cubic perovskite caesium calcium fluoride | PBEsol | total (electronic + ionic) dielectric constant 9.5
CdZn3S4 [P3m1], +2.4% uniaxial strain along [0001] | PBE | total (electronic + ionic) dielectric constant 9.8
Ba₂TiPbO₆ [P4mm, no. 99] | PBEsol | total (electronic + ionic) dielectric constant 34.2
RbCa₂AsSe [I-4m2, no. 119] | PBE (remark: doubtful) | total (electronic + ionic) dielectric constant 11.2
MgTlH₃ [Pm-3m, no. 221], +1% (110) biaxial strain | PBE | total (electronic + ionic) dielectric constant 103.8
CsMgBi [P4/nmm, no. 129] | PBEsol (remark: doubtful) | total (electronic + ionic) dielectric constant 14.6
Mg₃ZnSe₄ [Cm, no. 8] | PBE | total (electronic + ionic) dielectric constant 8.2
NaYbS₂ [R-3m, no. 166], keeping the NaYbSe₂ lattice | PBEsol | total (electronic + ionic) dielectric constant 18.0
Hf₂ZrS₆ [P-3m1, no. 164], under uniaxial strain of +0.75% in the [1-100] direction | PBE+D3(BJ) | total (electronic + ionic) dielectric constant 32.8
cubic strontium difluoride [Fm-3m, no. 225], 2 GPa | PBE+D4 | total (electronic + ionic) dielectric constant 6.8 [lab value: SrF2 (fluorite, Fm-3m) at ambient pressure: static permittivity = 6.3 (200 K)]
NiAs-type baria, -1% (0001) biaxial strain | r2SCAN | total (electronic + ionic) dielectric constant 22.1 [lab value: unstrained BaO (Fm-3m): static permittivity = 34 (dielectric measurement up to radio frequencies)]
Cs₂YAgF₆ [Fm-3m, no. 225] | r2SCAN | total (electronic + ionic) dielectric constant 10.3
sinoite (disilicon dinitride oxide) | LDA | total (electronic + ionic) dielectric constant 6.2 [lab value: static permittivity = 6.1 (orthorhombic, ceramic, sintered with Li2O additive)]
GaN (gallium mononitride), 3 GPa | PBE | total (electronic + ionic) dielectric constant 10.6 [lab value: GaN (2H, P63mc) at ambient pressure: static permittivity = 9.9 (300 K)]
Mg₃CdO₄ [Pm-3m, no. 221], -2% (001) biaxial strain | PBEsol | total (electronic + ionic) dielectric constant 21.1
Al₆TeO₁₂ [R-3, no. 148] | PBEsol | total (electronic + ionic) dielectric constant 12.7
AlN [F-43m], +1.6% biaxial strain in the (001) plane, other dimensions held | PBE | total (electronic + ionic) dielectric constant 9.0 [lab value: AlN (F-43m): static permittivity = 8.07 (film, from the ellipsometric dielectric function)]
zinc-blende germanium carbide, +2% biaxial strain in (001), no Poisson relaxation | PBEsol | total (electronic + ionic) dielectric constant 11.4
GaAl₂N₃ [P3m1, no. 156] | PBEsol | total (electronic + ionic) dielectric constant 9.0
scheelite-type NaO₄I, 12 GPa | PBE | total (electronic + ionic) dielectric constant 12.6 [lab value: NaO4I (scheelite structure, I41/a) at ambient pressure: static permittivity = 6.3 (polycrystal, 298 K)]
hexagonal lanthanum sesquioxide, 3 GPa | PBEsol | total (electronic + ionic) dielectric constant 23.8 [lab value: La2O3 (P-3m1) at ambient pressure: static permittivity = 30 (approximate value)]
CdRh2O4 [Fd-3m], on the lattice of ZnRh2O4 | PBE (remark: doubtful) | total (electronic + ionic) dielectric constant 11.6
LiCaInF6 [P-31c] | PBE | total (electronic + ionic) dielectric constant 7.5
Sr₃CdF₈ [Pm-3m, no. 221] | PBE | total (electronic + ionic) dielectric constant 8.9
Sc2InAlO6 [R3], at 2 GPa | PBEsol | total (electronic + ionic) dielectric constant 15.8
LiTl₂InF₆ [Fm-3m, no. 225], under uniaxial strain of -1% in the [001] direction | PBE | total (electronic + ionic) dielectric constant 31.6
HfGeO₄ (hafnium germanate) [P-42₁m, no. 113] | PBEsol | total (electronic + ionic) dielectric constant 24.2
anatase hafnium(IV) oxide | PBEsol | total (electronic + ionic) dielectric constant 12.8 [lab value: HfO2 (phase not stated): static permittivity = 25 (298 K)]
4H-zinc monosulfide, -4.5% biaxial strain in (0001), no Poisson relaxation | PBE | total (electronic + ionic) dielectric constant 8.3 [lab value: unstrained ZnS (phase not stated): static permittivity = 8.3 (bulk value)]
ZnSe (zinc monoselenide), keeping the ZnS lattice | PBEsol | total (electronic + ionic) dielectric constant 8.8 [lab value: unstrained ZnSe (cubic, F-43m): static permittivity = 9.1 (300 K)]
Hf3N4 [Fd-3m] | PBEsol (remark: doubtful) | total (electronic + ionic) dielectric constant 57.7 [lab value: Hf3N4 (amorphous): static permittivity = 30 (film, grown by atomic layer deposition)]
LiNbO3-type lithium metatantalate | PBEsol | total (electronic + ionic) dielectric constant 40.6 [lab value: static permittivity = 47 (298 K)]